- half-Heusler SnPdZr: r2SCAN meta-GGA V/N 21 Å³/atom; vs observed: volume 21.05 Å³/atom (diffraction)
- AlPt2W (P4/mmm, tetragonal): DFT (PBEsol) V/N 15 Å³/atom